Simulation summary

LDA run on GaAl₂Sb₃ (P3m1) finished: lowest optical phonon at the zone centre (negative if imaginary) = 43.53 cm⁻¹
PBEsol run on MgZnSSe (P3m1), uniaxially strained by +0.8% along [0001] finished: energy relative to the unstrained cell = 0.354 meV/atom, uniaxial stress, positive in tension = 0.668 GPa
SevenNet-0 (machine-learned potential) run on WMoIrCu (Pmm2) (remark: without LO-TO splitting) finished: top optical phonon = 208 cm-1
MACE-MPA-0 (machine-learned potential) run on Hf₂Ta₃Nb₂C₇ (I4mm), (001) in-plane biaxial strain of -2% finished: energy relative to the unstrained cell = 23.98 meV/atom, mean in-plane stress, positive in tension = -17.30 GPa
PBEsol run on CuPt-ordered InGaAs2 (R3m), -1% biaxial strain in the (0001) plane finished: strain normal to the (0001) plane = 0.551 %
PBE0@PBE run on Pb₅S₄Te (I4/m) finished: calculated band gap = 1.14 eV
PET-OMat-S (machine-learned potential) run on Au₂Cu₂In₃Sn (Pmm2), (010) in-plane biaxial strain of -1% finished: energy relative to the unstrained cell = 1.191 meV/atom, mean in-plane stress, positive in tension = -0.937 GPa
optB88-vdW run on hcp hafnium metal finished: volume = 22.4 Å³/atom; vs measured: volume = 22.38 Å³/atom (diffraction)
LDA run on pyrite-type palladium diselenide, (110) in-plane biaxial strain of +0.75% finished: density of states within about 0.4 eV of the Fermi level = 0.581 states/eV per atom, energy relative to the unstrained cell = 0.675 meV/atom, mean in-plane stress, positive in tension = 0.880 GPa
HSE06@PBE run on CaCdF₄ (R-3m), (10-10) in-plane biaxial strain of +2.25%, no out-of-plane cell relaxation finished: calculated smallest direct gap = 6.401 eV
rev-vdW-DF2 run on GaBN2 (Pmm2) finished: mean electron mass = 0.47 m_e
PBE run on WSe₂ (tungsten(IV) selenide), 2D slab, under an in-plane biaxial strain of +4% finished: lowest optical phonon at the zone centre (negative if imaginary) = 162.4 cm⁻¹
SevenNet-l3i5+D3(BJ) (machine-learned potential) run on ScAl₅N₆ (R3) (remark: without LO-TO splitting) finished: top optical phonon = 771 cm-1
SevenNet-l3i5 (machine-learned potential) run on W₂SO₉ (Cmmm), at a pressure of 3 GPa finished: volume = 13.4 Å³/atom
MACE-MPA-0+D3(BJ) (machine-learned potential) run on SnSi₄C₅ (I-4m2) finished: lowest optical phonon at the zone centre (negative if imaginary) = 126.5 cm⁻¹
MACE-MPA-0 (machine-learned potential) run on MnZnSSe (Cm) finished: energy of formation = -0.64 eV/atom
revTPSS run on Ta₂Zr₃C₅ (P-6m2) finished: density of states within about 0.2 eV of the Fermi level = 0.566 states/eV per atom
mBJ run on In₄AlPAs₄ (Cm), (010) in-plane biaxial strain of -3% finished: calculated smallest direct gap = 1.152 eV
PBEsol run on Mo₂CoS₄ (C2/m), (001) in-plane biaxial strain of +0.5% finished: density of states within about 0.2 eV of the Fermi level = 0.515 states/eV per atom, energy relative to the unstrained cell = 0.520 meV/atom, mean in-plane stress, positive in tension = 1.211 GPa
WC run on In₂RuFeO₆ (R3), with the lattice vectors of Bi₂RuFeO₆ (remark: doubtful) finished: largest spin moment on one atom = 3.566 μB
PBE+D3(BJ) run on W2MoHfS8 (P3m1) finished: density of states within about 0.4 eV of the Fermi level = 0.104 states/eV per atom
PBE run on WC-type NbN (P-6m2), +1% uniaxial strain along [0001] (remark: without LO-TO splitting) finished: top optical phonon = 506 cm-1
GFN1-xTB (tight binding) run on TiSi₄C₅ (R3m) finished: volume = 11.3 Å³/atom
PET-OMAD-S (machine-learned potential) run on PtCoSe₂ (R-3m) finished: volume = 17.2 Å³/atom